## calcite-type BO$_3$V
BLYP results
lattice parameter a: 4.675 angstrom
c-axis length: 14.867 angstrom
experimental value: a = 4.573, c = 14.32 Å (diffraction)

## B20 AlPt (No. 198)
PBE0 results
lattice parameter a: 4.872 angstrom
experimental value: a = 4.855 Å (B20)

## melilite-type CdGe$_2$OS$_6$Sr$_2$
r²SCAN+D3 results
formation energy per atom: -1.43 eV atom⁻¹

## Cs$_2$Hg$_6$S$_7$ (No. 102), geometry from r2SCAN plus rVV10 nonlocal correlation
G0W0@r²SCAN, plus r²SCAN's shift by spin-orbit coupling results
calculated smallest valence-to-conduction band separation at the same k-point: 1.72 eV
experimental value: band gap = 1.65 eV

## ZnAl2O4 spinel (Fd-3m)
LDA results
remark: of the electrons alone, at long wavelengths
refr. index: 1.85
Δn: 0.000
experimental value: refractive index = 1.79 (spinel, at 589 nm, mineral gahnite)

## CdCl$_2$ (No. 166)
r2SCAN results
lattice parameter a: 3.858 angstrom
c-axis length: 18.213 angstrom
experimental value: a = 3.844, c = 17.489 Å (C19)

## Be (No. 194)
vdW-DF-cx results
aggregate shear modulus: 154 GPa
Young's modulus (isotropic average): 320 GPa
polycrystalline Poisson's ratio ν: 0.0373
elastic stiffness constant C$_{11}$: 300 GPa
elastic stiffness constant C$_{12}$: 20.4 GPa
elastic stiffness constant C$_{13}$: 9.1 GPa
experimental value: shear modulus = 140 GPa (polycrystal, extruded structural-grade beryllium), Young's modulus = 300 GPa (hcp), Poisson's ratio = 0.05 (hexagonal), C11 = 292.3 GPa (hcp, single crystal), C12 = 26.7 GPa (single crystal, 298 K, adiabatic), C13 = 14 GPa (single crystal, 298 K, adiabatic)

## ZnMn2O4 (I41/amd)
RPBE results
spin moment at the Mn site: 3.15 μB

## Ba3NiTa2O9 (P-3m1)
PBE+D3 results
remark: in its own antiferromagnetic order
magnetization M: 0.00 μB/atom

## hexagonal B$_2$Ti
r²SCAN+D4 results
cell volume per atom: 8.4 Å³/atom
experimental value: volume = 8.59 Å³/atom (diffraction)

## orthorhombic C$_2$Cr$_3$
rVV10 results
formation energy per atom: -0.03 eV atom⁻¹
experimental value: formation enthalpy = -0.182 eV/atom (orthorhombic, 298 K)

## cubic O$_8$W$_2$Zr (No. 198)
HSE06 results
elastic stiffness constant C$_{33}$: 157 GPa
elastic stiffness constant C$_{44}$: 29.8 GPa
elastic stiffness constant C$_{66}$: 29.8 GPa
experimental value: C44 = 29.4 GPa (0 K, resonant ultrasound)

## AsYb (No. 225)
LDA results
elastic stiffness constant C$_{33}$: 185 GPa
elastic stiffness constant C$_{44}$: 19.3 GPa
elastic stiffness constant C$_{66}$: 19.3 GPa
experimental value: C44 = 47 GPa (NaCl structure, single crystal, Brillouin scattering)

## C14 Mn$_2$Sc (No. 194)
revTPSS results
remark: in its own antiferromagnetic order
magnetization M: 0.00 μB/atom

## C54 TiSi2 (Fddd)
vdW-DF2 results
lattice parameter a: 4.913 angstrom
lattice constant b: 8.512 angstrom
c-axis length: 8.662 angstrom
experimental value: a = 4.8, b = 8.268, c = 8.552 Å (diffraction, on the paper's own axes)

## orthorhombic CoP
revPBE+D3 results
aggregate shear modulus: 129 GPa
Young's modulus (isotropic average): 326 GPa
polycrystalline Poisson's ratio ν: 0.261
elastic stiffness constant C$_{11}$: 409 GPa
elastic stiffness constant C$_{12}$: 163 GPa
elastic stiffness constant C$_{13}$: 131 GPa

## scheelite F$_4$LiY, based on the r2SCAN crystal structure
G0W0 and the Bethe-Salpeter equation, for the lowest exciton, which may be dark or indirect results
calculated optical band gap energy: 10.69 eV
experimental value: band gap = 10.3 eV (scheelite, single crystal)

## tetragonal Br$_5$CsPb$_2$
PBE0 results
aggregate shear modulus: 7.35 GPa
Young's modulus (isotropic average): 18.3 GPa
polycrystalline Poisson's ratio ν: 0.245
elastic stiffness constant C$_{11}$: 26.6 GPa
elastic stiffness constant C$_{12}$: 15.7 GPa
elastic stiffness constant C$_{13}$: 5.6 GPa

## VMoO5 (P4/n)
vdW-DF-cx results
cell volume per atom: 13.3 Å³/atom
experimental value: volume = 13.30 Å³/atom (diffraction)

## AsI$_3$ (No. 148)
HSE06 results
calculated E$_g$: 3.14 eV
experimental value: band gap = 2.08 eV (293 K, indirect, optical absorption)

## BaCuFSe (No. 129)
LAK results
formation energy per atom: -2.27 eV atom⁻¹

## monoclinic Al$_2$Mo$_3$O$_{12}$
HSE06 results
formation energy per atom: -2.31 eV atom⁻¹

## hcp Hf
r2SCAN results
speed of sound for longitudinal waves: 3.82 km s⁻¹
transverse acoustic velocity: 2.16 km s⁻¹
Debye temperature: 254 K
experimental value: longitudinal speed of sound = 3.67 km/s (298 K), transverse speed of sound = 2000 m/s (hcp), Debye temperature = 256 K (hcp (α), 0 K)

## BNaO$_8$Si$_3$ (No. 2)
PBE+D3 results
formation energy per atom: -2.68 eV atom⁻¹

## CsCl-type BrTl
OFR2 results
cell volume per atom: 30.3 Å³/atom
experimental value: volume = 31.52 Å³/atom (diffraction)

## ilmenite-type NiO$_3$Ti
r²SCAN+U results
remark: the highest polar mode's
TO phonon wavenumber at the Brillouin zone centre: 684 cm-1

## Ruddlesden–Popper O$_7$Sr$_3$Ti$_2$
revPBE results
cell volume per atom: 13.5 Å³/atom
experimental value: volume = 12.92 Å³/atom (diffraction)

## AuHf$_2$ (No. 139)
PBE+D3 results
lattice parameter a: 3.215 angstrom
c-axis length: 11.621 angstrom
experimental value: a = 3.231, c = 11.606 Å (diffraction)

## Mg4Nb2O9 (P-3c1)
B3LYP results
lattice parameter a: 5.181 angstrom
c-axis length: 14.126 angstrom
experimental value: a = 5.161, c = 14.028 Å (diffraction)

## GaZr$_2$ (No. 140)
HSEsol results
cell volume per atom: 19.8 Å³/atom
experimental value: volume = 20.39 Å³/atom (diffraction)

## Mg3Al2Si3O12 (Ia-3d)
HSE06 results
B$_0$: 172 GPa
experimental value: bulk modulus = 169.3 GPa (isothermal)

## InNbO4 (P2/c)
r2SCAN results
cell volume per atom: 12.1 Å³/atom
experimental value: volume = 11.96 Å³/atom (diffraction)